Computed values

| Compound | Space group | Case | Theory | Volume [Å3/atom] | measured |
|---|---|---|---|---|---|
| Ba3HfSn2O9 | P4/mmm | ε_biax = -3% in the (001) plane | optB88-vdW | 14.2 | - |
| ZrTi2NiSi4 | Pm | - | PET-OMat-S (machine-learned potential) | 15.0 | - |
| 3C-silicon carbide | - | +3% [110] uniaxial strain | DFT (PBE) | 10.7 | unstrained SiC (F-43m): volume = 10.35 Å³/atom (diffraction) |
| CoNi7Ge4Si4 | Pm | ε_biax = -2% in the (010) plane | r2SCAN meta-GGA | 12.3 | - |